First-principles data

crystal	symmetry	case	theory	remark	volume [Å³ per atom]	observed
zinc-blende aluminum antimonide	-	under an applied pressure of 8 GPa	PET-OMat-S+D3(BJ) (machine-learned potential)	-	26	AlSb (F-43m) at ambient pressure: volume 28.86 Å³/atom (diffraction)
thallium bismuth sulfide	R-3m	under an applied pressure of 6 GPa	PET-OMAD-S (machine-learned potential)	-	23	TlBiS2 (R-3m) at ambient pressure: volume 26.59 Å³/atom (295 K, diffraction)
LaCu2Si2	I4/mmm	-	DFT (r2SCAN)	-	17	-
α-diplatinum silicide	-	-	PET-MAD-S 1.6 (machine-learned potential)	doubtful	15	volume 15.49 Å³/atom (diffraction)
cubic mercuric fluoride	-	uniaxial [111] strain of -1.6%	DFT (r2SCAN)	-	14	unstrained HgF2 (Fm-3m): volume 14.17 Å³/atom (diffraction)
CsRb3F4	Pm-3m	-	DFT (LDA)	-	22	-
Pt	Fm-3m	+1.2% biaxial strain in the (001) plane	EAM (force field)	-	15	unstrained Pt (Fm-3m): volume 15.08 Å³/atom (diffraction)
Ba2LaTaO6	R-3	-	DFT-PBEsol	-	16	-
YLi2B2C	I4/mmm	-	PET-OMat-S (machine-learned potential)	-	13	-
Heusler LiPd2Ge	-	-	DFT-PBEsol	-	13	-
rock-salt sodium hydride	-	-	DFT-PBEsol	-	14	volume 14.53 Å³/atom (diffraction)
Ti2ZrC3	P-3m1	-	rev-vdW-DF2	-	11	-